Relaxed structures from a DFT study of Er on Ta's site in SrBi2Ta2O9 (Cmc21)

They can include metastable forms and reference structures, such as a clean host or a free molecule. Learned potentials proposed many of the starting structures, and made any amorphous part.

A periodic cell (Bi16ErO72Sr8Ta15, charge -2), relaxed in HSE06 with forces of up to 0.16 eV/Å left:
112
Lattice="0 0 -11.1166 0 11.1055 -5.5583 12.5713 -2.7764 0" pbc="T T T"
O 10.378 8.424 -15.557
O 1.674 8.403 -15.403
O 6.25 8.474 -15.121
O 12.528 3.919 -14.107
O 8.643 4.614 -14.092
O 3.911 7.341 -14.105
Ta 10.474 4.18 -14.003
Ta 2.083 6.946 -14.023
Sr 0.028 9.708 -13.953
Bi 5.062 3.974 -13.456
Bi 7.563 6.742 -13.472
Bi 5.032 9.494 -13.45
O 10.406 2.691 -12.775
O 2.084 5.422 -12.835
O 10.395 8.234 -12.753
O 1.696 2.679 -12.621
O 10.877 5.494 -12.616
O 1.655 8.169 -12.574
O 6.317 2.667 -12.357
O 6.326 5.418 -12.342
O 6.261 8.176 -12.334
O 8.658 0.972 -11.368
O 12.526 1.687 -11.394
O 3.934 3.813 -11.334
Ta 2.094 4.17 -11.253
O 8.642 6.571 -11.35
O 12.531 7.177 -11.294
O 3.938 9.271 -11.297
Sr 0.029 1.381 -11.174
Ta 10.507 1.386 -11.227
Sr 12.549 4.164 -11.191
Ta 10.49 6.938 -11.222
Ta 2.105 9.688 -11.239
Bi 7.584 -1.192 -10.658
Bi 7.607 4.385 -10.707
Bi 5.048 7.126 -10.675
Bi 5.062 1.603 -10.587
O 2.145 0.086 -10.184
O 10.425 2.858 -9.984
O 2.086 5.683 -10.033
O 10.46 8.415 -9.975
O 1.587 2.962 -9.91
O 10.883 0.076 -9.85
O 10.852 5.602 -9.842
O 1.621 8.372 -9.819
O 6.335 0.132 -9.562
O 6.383 2.963 -9.591
O 6.368 5.717 -9.574
O 6.267 8.475 -9.551
O 12.441 -1.702 -8.561
O 8.634 -0.956 -8.584
O 4.267 1.888 -8.553
O 12.526 3.876 -8.552
O 3.906 7.318 -8.565
O 8.648 4.571 -8.547
Ta 2.073 6.952 -8.473
Ta 10.513 -1.39 -8.431
Er 2.189 1.415 -8.446
Sr 12.563 1.391 -8.399
Ta 10.485 4.17 -8.435
Sr 12.559 6.951 -8.435
Bi 5.082 3.905 -7.952
Bi 7.587 1.154 -7.887
Bi 7.574 6.743 -7.9
Bi 5.048 9.539 -7.902
O 2.085 -0.334 -7.21
O 10.415 2.669 -7.205
O 2.064 5.474 -7.207
O 10.464 8.229 -7.216
O 10.873 -0.062 -7.05
O 10.884 5.476 -7.062
O 1.619 8.235 -7.092
O 1.527 2.819 -6.94
O 6.317 -0.151 -6.776
O 6.257 8.17 -6.786
O 6.348 2.677 -6.734
O 6.353 5.444 -6.744
O 8.643 0.96 -5.783
O 3.921 3.783 -5.795
O 8.661 6.546 -5.795
O 12.547 7.192 -5.771
O 3.922 9.273 -5.838
Ta 10.492 1.396 -5.651
O 12.494 1.706 -5.679
Ta 2.091 4.143 -5.687
Ta 10.496 6.947 -5.66
Ta 2.09 9.692 -5.712
Sr 0.002 1.375 -5.628
Sr 0.003 6.945 -5.634
Bi 7.551 4.367 -5.156
Bi 5.057 7.12 -5.161
Bi 7.558 -1.192 -5.118
Bi 5.075 1.59 -5.137
O 2.095 0.099 -4.464
O 10.366 2.881 -4.415
O 2.06 5.674 -4.437
O 10.875 0.059 -4.278
O 1.682 2.862 -4.252
O 10.881 5.624 -4.285
O 6.325 0.15 -4.013
O 6.271 2.932 -4.004
O 6.322 5.696 -3.998
O 12.567 -1.642 -2.996
O 8.657 -1.013 -3.012
O 3.93 1.751 -3.029
Ta 10.496 -1.376 -2.883
Ta 2.093 1.389 -2.908
Sr 0.012 4.181 -2.876
Bi 7.569 1.203 -2.319
O 2.098 -0.159 -1.749
O 10.896 -0.075 -1.506
O 6.348 -0.168 -1.245

A periodic cell (Bi16ErO72Sr8Ta15, charge -1, net moment 1 μB), relaxed in HSE06 with forces of up to 0.19 eV/Å left:
112
Lattice="0 0 -11.1166 0 11.1055 -5.5583 12.5713 -2.7764 0" pbc="T T T"
O 10.375 8.429 -15.573
O 1.667 8.405 -15.408
O 6.229 8.486 -15.1
O 12.517 3.913 -14.125
O 8.634 4.597 -14.113
O 3.905 7.338 -14.119
Ta 10.482 4.173 -14.003
Ta 2.07 6.944 -14.032
Sr 0.018 9.705 -13.961
Bi 7.552 6.764 -13.46
Bi 5.056 3.986 -13.433
Bi 5.009 9.504 -13.428
O 10.397 2.682 -12.793
O 2.079 5.422 -12.845
O 10.392 8.223 -12.772
O 1.704 2.681 -12.632
O 10.861 5.487 -12.62
O 1.647 8.171 -12.59
O 6.296 2.646 -12.318
O 6.326 5.418 -12.343
O 6.246 8.175 -12.326
O 8.655 0.968 -11.368
O 12.52 1.688 -11.404
O 3.932 3.815 -11.351
Ta 2.088 4.172 -11.255
O 8.634 6.582 -11.328
O 12.536 7.193 -11.324
O 3.929 9.246 -11.28
Ta 2.095 9.7 -11.253
Sr 0.023 1.385 -11.189
Ta 10.507 1.386 -11.228
Sr 12.545 4.166 -11.194
Ta 10.491 6.944 -11.224
Bi 5.107 1.626 -10.654
Bi 7.639 4.415 -10.692
Bi 5.005 7.132 -10.661
Bi 7.565 -1.196 -10.642
O 2.175 0.098 -10.182
O 10.417 2.867 -10
O 2.089 5.688 -10.044
O 10.463 8.427 -9.989
O 10.877 0.077 -9.851
O 1.572 2.96 -9.92
O 10.858 5.615 -9.851
O 1.608 8.378 -9.834
O 6.41 2.962 -9.565
O 6.324 0.152 -9.546
O 6.318 5.673 -9.545
O 6.268 8.441 -9.54
O 12.453 -1.708 -8.564
O 8.63 -0.981 -8.575
O 12.514 3.878 -8.567
O 8.65 4.592 -8.576
O 3.893 7.331 -8.57
Er 2.159 1.429 -8.459
O 4.218 2.085 -8.516
Ta 2.053 6.966 -8.483
Ta 10.522 -1.395 -8.438
Sr 12.552 1.398 -8.406
Ta 10.486 4.175 -8.44
Sr 12.558 6.961 -8.437
Bi 7.655 1.105 -7.866
Bi 5.225 3.872 -7.887
Bi 7.563 6.78 -7.927
Bi 5.022 9.515 -7.883
O 2.144 -0.328 -7.236
O 10.402 2.667 -7.219
O 2.029 5.485 -7.224
O 10.473 8.223 -7.234
O 10.871 -0.068 -7.061
O 10.883 5.473 -7.067
O 1.611 8.245 -7.101
O 1.513 2.818 -6.953
O 6.324 -0.165 -6.765
O 6.329 5.41 -6.792
O 6.255 8.16 -6.776
O 6.414 2.634 -6.698
O 3.945 3.834 -5.912
O 8.653 0.925 -5.78
O 8.645 6.552 -5.83
O 12.547 7.199 -5.769
O 3.908 9.248 -5.842
Ta 10.497 1.397 -5.653
O 12.49 1.703 -5.678
Ta 2.102 4.149 -5.719
Ta 10.482 6.946 -5.669
Ta 2.075 9.702 -5.708
Sr -0.001 1.391 -5.618
Sr 0.001 6.948 -5.643
Bi 7.565 -1.224 -5.111
Bi 5.098 1.557 -5.088
Bi 7.598 4.353 -5.058
Bi 5.008 7.141 -5.119
O 2.095 0.104 -4.477
O 2.069 5.676 -4.455
O 10.346 2.889 -4.436
O 10.869 0.066 -4.275
O 1.736 2.873 -4.271
O 10.863 5.628 -4.294
O 6.327 0.123 -4.004
O 6.293 2.921 -3.967
O 6.319 5.707 -4.001
O 8.649 -1.017 -2.993
O 0.003 1.152 -3.009
O 3.947 1.732 -3.019
Ta 10.495 -1.372 -2.883
Ta 2.103 1.391 -2.913
Sr 0.025 4.165 -2.885
Bi 7.58 1.169 -2.297
O 2.099 -0.155 -1.752
O 10.891 -0.078 -1.507
O 6.302 -0.143 -1.208

A periodic cell (Bi16ErO72Sr8Ta15), relaxed in DD-RSH-CAM with forces of up to 0.14 eV/Å left:
112
Lattice="0 0 -11.1166 0 11.1055 -5.5583 12.5713 -2.7764 0" pbc="T T T"
O 10.403 8.386 -15.503
O 1.636 8.37 -15.428
O 6.197 8.601 -15.133
O 3.883 7.357 -14.151
O 12.507 3.946 -14.107
O 8.657 4.617 -14.144
Ta 10.52 4.184 -13.985
Ta 2.049 6.96 -14.03
Sr 0.052 9.74 -13.966
Bi 5.037 4.032 -13.388
Bi 7.584 6.763 -13.413
Bi 5.01 9.503 -13.424
O 2.04 5.492 -12.789
O 10.466 2.737 -12.724
O 10.43 8.282 -12.712
O 1.683 2.71 -12.634
O 10.863 5.528 -12.639
O 1.629 8.22 -12.608
O 6.216 2.546 -12.424
O 6.396 5.363 -12.371
O 6.173 8.107 -12.372
O 3.923 3.874 -11.455
O 8.713 0.931 -11.416
O 12.568 1.66 -11.36
O 8.651 6.552 -11.329
O 12.522 7.164 -11.271
O 3.898 9.221 -11.308
Sr 0.074 1.387 -11.154
Ta 10.535 1.368 -11.221
Ta 2.069 4.191 -11.249
Sr 12.551 4.156 -11.198
Ta 10.516 6.943 -11.198
Ta 2.058 9.684 -11.219
Bi 5.202 1.596 -10.771
Bi 7.62 -1.183 -10.706
Bi 7.701 4.458 -10.692
Bi 4.966 7.23 -10.687
O 2.107 -0.002 -10.049
O 2.081 5.644 -9.975
O 10.927 0.047 -9.875
O 10.459 2.809 -9.949
O 1.721 2.922 -9.909
O 10.869 5.576 -9.871
O 10.467 8.382 -9.925
O 1.609 8.335 -9.828
O 6.491 0.269 -9.668
O 6.223 3.122 -9.742
O 6.358 5.709 -9.57
O 6.198 8.506 -9.586
O 8.679 -0.855 -8.601
O 8.682 4.589 -8.625
O 3.885 7.311 -8.552
O 12.483 -1.646 -8.531
O 12.525 3.867 -8.533
Ta 10.584 -1.385 -8.423
Er 2.307 1.431 -8.404
Sr 0.034 4.146 -8.395
Ta 10.511 4.153 -8.425
Sr 12.553 6.943 -8.435
Ta 2.045 6.953 -8.445
Bi 5.115 4.32 -8.286
O 4.491 1.726 -8.153
Bi 7.687 0.98 -7.924
Bi 5.046 9.47 -7.885
Bi 7.645 6.73 -7.837
O 5.533 2.317 -7.388
O 10.408 2.705 -7.161
O 10.47 8.264 -7.178
O 2.038 -0.245 -7.113
O 10.878 -0.036 -7.075
O 2.053 5.508 -7.147
O 10.883 5.494 -7.089
O 1.606 8.265 -7.1
O 1.584 2.834 -6.949
O 6.416 5.255 -6.911
O 6.425 -0.287 -6.845
O 6.263 8.124 -6.789
O 8.657 0.909 -5.776
O 8.67 6.537 -5.846
O 12.528 7.192 -5.762
O 3.895 9.249 -5.829
Sr 0.018 1.387 -5.651
O 12.467 1.678 -5.678
Ta 2.103 4.137 -5.654
Ta 10.531 6.95 -5.652
Ta 2.074 9.693 -5.69
Ta 10.505 1.393 -5.634
O 3.887 3.763 -5.575
Sr 12.568 4.148 -5.649
Bi 7.559 -1.145 -5.086
Bi 5.021 7.202 -5.074
Bi 4.892 1.673 -4.982
Bi 7.641 4.429 -4.998
O 2.073 0.033 -4.384
O 10.372 2.838 -4.366
O 1.984 5.646 -4.378
O 10.876 0.025 -4.288
O 1.623 2.822 -4.258
O 10.87 5.602 -4.314
O 6.27 2.962 -4.114
O 6.323 0.158 -3.982
O 6.406 5.809 -4.024
O 3.878 1.769 -3.063
O 12.568 -1.656 -2.986
Ta 10.51 -1.366 -2.867
O 8.671 -0.963 -2.946
Ta 2.014 1.394 -2.888
Sr 0.012 4.197 -2.89
Bi 7.599 1.119 -2.378
O 2.06 -0.091 -1.648
O 10.951 -0.054 -1.526
O 6.348 -0.165 -1.205

A periodic cell (Bi16ErO72Sr8Ta15, charge -2), relaxed in DD-RSH-CAM:
112
Lattice="0 0 -11.1166 0 11.1055 -5.5583 12.5713 -2.7764 0" pbc="T T T"
O 10.411 8.391 -15.535
O 1.659 8.38 -15.432
O 6.216 8.524 -15.125
O 12.526 3.93 -14.119
O 8.669 4.617 -14.111
O 3.882 7.34 -14.132
Ta 10.49 4.183 -14.006
Ta 2.061 6.946 -14.036
Sr 0.033 9.716 -13.97
Bi 5.066 3.969 -13.402
Bi 7.575 6.725 -13.425
Bi 5.027 9.482 -13.397
O 10.436 2.726 -12.752
O 2.047 5.455 -12.816
O 10.437 8.267 -12.728
O 1.684 2.699 -12.65
O 10.888 5.514 -12.644
O 1.643 8.193 -12.606
O 6.284 2.623 -12.362
O 6.363 5.379 -12.349
O 6.226 8.133 -12.341
O 8.681 0.98 -11.388
O 12.524 1.676 -11.407
O 3.905 3.827 -11.363
O 8.669 6.571 -11.372
Ta 2.073 4.171 -11.265
O 12.529 7.158 -11.297
O 3.907 9.263 -11.318
Sr 0.03 1.374 -11.192
Ta 10.525 1.384 -11.232
Sr 12.551 4.16 -11.213
Ta 10.511 6.934 -11.225
Ta 2.082 9.683 -11.242
Bi 7.593 -1.182 -10.604
Bi 5.074 1.606 -10.551
Bi 7.62 4.403 -10.648
Bi 5.046 7.138 -10.623
O 2.107 0.037 -10.146
O 10.458 2.827 -9.964
O 2.051 5.654 -10.015
O 10.491 8.382 -9.953
O 10.892 0.059 -9.879
O 1.584 2.944 -9.941
O 10.858 5.582 -9.868
O 1.607 8.35 -9.842
O 6.375 0.179 -9.569
O 6.345 3.004 -9.599
O 6.403 5.757 -9.576
O 6.231 8.518 -9.557
O 12.444 -1.689 -8.578
O 8.662 -0.963 -8.605
O 4.251 1.906 -8.56
O 12.523 3.883 -8.561
O 8.672 4.563 -8.571
O 3.876 7.314 -8.589
Er 2.174 1.418 -8.457
Ta 2.051 6.95 -8.482
Sr 12.561 6.954 -8.452
Ta 10.534 -1.389 -8.433
Sr 12.565 1.395 -8.421
Ta 10.505 4.169 -8.439
Bi 5.079 3.886 -7.909
Bi 5.049 9.531 -7.85
Bi 7.6 1.148 -7.827
Bi 7.577 6.733 -7.847
O 2.044 -0.288 -7.168
O 10.447 2.699 -7.182
O 2.028 5.497 -7.193
O 10.497 8.259 -7.193
O 10.887 -0.044 -7.078
O 10.891 5.491 -7.09
O 1.61 8.248 -7.118
O 1.514 2.835 -6.964
O 6.352 -0.192 -6.784
O 6.225 8.133 -6.79
O 6.323 2.641 -6.735
O 6.392 5.405 -6.744
O 3.894 9.271 -5.86
O 8.669 0.959 -5.803
O 3.887 3.779 -5.823
O 8.688 6.55 -5.817
O 12.546 7.178 -5.784
Ta 10.511 1.393 -5.653
O 12.493 1.697 -5.684
Ta 2.069 4.14 -5.697
Sr 0.002 6.937 -5.651
Ta 10.515 6.944 -5.663
Ta 2.068 9.686 -5.72
Sr 0.007 1.366 -5.644
Bi 7.563 -1.182 -5.065
Bi 5.07 1.603 -5.083
Bi 7.548 4.383 -5.113
Bi 5.055 7.139 -5.108
O 2.062 0.061 -4.433
O 10.397 2.848 -4.392
O 2.03 5.646 -4.418
O 10.884 0.039 -4.306
O 1.671 2.842 -4.279
O 10.892 5.605 -4.313
O 6.36 0.192 -4.02
O 6.23 2.98 -4.012
O 6.356 5.743 -4.004
O 12.565 -1.632 -3.01
O 8.683 -1.021 -3.034
O 3.902 1.744 -3.05
Ta 10.515 -1.377 -2.888
Ta 2.073 1.391 -2.915
Sr 0.012 4.186 -2.894
Bi 7.575 1.196 -2.268
O 2.06 -0.124 -1.718
O 10.901 -0.057 -1.535
O 6.378 -0.2 -1.247

A periodic cell (Bi16ErO72Sr8Ta15, charge -1, net moment 1 μB), relaxed in DD-RSH-CAM:
112
Lattice="0 0 -11.1166 0 11.1055 -5.5583 12.5713 -2.7764 0" pbc="T T T"
O 10.401 8.394 -15.549
O 1.652 8.38 -15.437
O 6.195 8.534 -15.106
O 12.517 3.925 -14.136
O 8.655 4.589 -14.142
O 3.88 7.342 -14.142
Ta 10.503 4.174 -14.009
Ta 2.053 6.946 -14.043
Sr 0.023 9.715 -13.979
Bi 5.053 3.981 -13.379
Bi 7.554 6.755 -13.413
Bi 5.014 9.493 -13.375
O 10.429 2.718 -12.767
O 2.045 5.455 -12.827
O 10.87 5.507 -12.651
O 10.429 8.258 -12.745
O 1.636 8.192 -12.619
O 6.362 5.375 -12.359
O 6.257 2.603 -12.318
O 6.214 8.131 -12.334
O 8.68 0.973 -11.392
O 12.522 1.68 -11.417
O 3.905 3.825 -11.373
O 8.659 6.58 -11.359
Ta 2.065 4.175 -11.268
O 12.531 7.17 -11.324
O 3.904 9.244 -11.305
Ta 2.074 9.69 -11.252
Sr 0.023 1.373 -11.207
Ta 10.526 1.384 -11.233
Sr 12.546 4.162 -11.215
Ta 10.51 6.941 -11.229
Bi 7.57 -1.186 -10.59
Bi 5.126 1.651 -10.607
Bi 7.647 4.437 -10.635
Bi 5.011 7.139 -10.613
O 2.128 0.043 -10.151
O 10.451 2.834 -9.977
O 1.567 2.945 -9.956
O 2.053 5.657 -10.025
O 10.49 8.393 -9.965
O 10.889 0.059 -9.882
O 10.861 5.593 -9.878
O 1.596 8.354 -9.853
O 6.37 0.204 -9.561
O 6.364 3.025 -9.565
O 6.38 5.748 -9.569
O 6.234 8.49 -9.546
O 12.45 -1.695 -8.58
O 8.654 -0.973 -8.594
O 12.514 3.888 -8.577
O 8.674 4.589 -8.594
O 3.868 7.324 -8.592
Er 2.144 1.43 -8.466
O 4.208 2.104 -8.517
Ta 2.035 6.962 -8.491
Sr 12.557 6.964 -8.454
Ta 10.536 -1.393 -8.441
Sr 12.555 1.402 -8.428
Ta 10.505 4.173 -8.443
Bi 7.562 6.776 -7.892
Bi 7.66 1.099 -7.813
Bi 5.204 3.843 -7.825
Bi 5.024 9.512 -7.835
O 2.094 -0.291 -7.186
O 10.438 2.696 -7.194
O 1.997 5.509 -7.206
O 10.504 8.256 -7.21
O 10.885 -0.048 -7.088
O 10.893 5.489 -7.095
O 1.601 8.255 -7.127
O 1.503 2.84 -6.968
O 6.364 -0.211 -6.775
O 6.352 5.374 -6.812
O 6.221 8.123 -6.787
O 6.38 2.589 -6.69
O 3.914 3.837 -5.926
O 8.668 6.548 -5.856
O 3.882 9.249 -5.863
O 8.679 0.926 -5.796
O 12.542 7.179 -5.781
Ta 10.518 1.392 -5.656
O 12.495 1.693 -5.681
Ta 2.077 4.151 -5.723
Sr 0 6.94 -5.662
Ta 10.496 6.942 -5.673
Ta 2.051 9.691 -5.72
Sr 0.006 1.379 -5.639
Bi 7.568 -1.213 -5.062
Bi 5.012 7.159 -5.073
Bi 5.096 1.56 -5.028
Bi 7.595 4.358 -5.006
O 2.061 0.063 -4.444
O 10.381 2.854 -4.41
O 2.04 5.65 -4.432
O 10.884 0.044 -4.305
O 1.725 2.851 -4.296
O 10.871 5.607 -4.321
O 6.362 0.16 -4.01
O 6.257 2.96 -3.965
O 6.355 5.75 -4.015
O 8.676 -1.014 -3.016
O 0.001 1.161 -3.022
O 3.92 1.717 -3.037
Ta 10.516 -1.371 -2.889
Ta 2.081 1.39 -2.919
Sr 0.027 4.172 -2.904
Bi 7.584 1.164 -2.25
O 2.059 -0.123 -1.723
O 10.901 -0.059 -1.537
O 1.692 2.701 -1.545
O 6.338 -0.18 -1.215
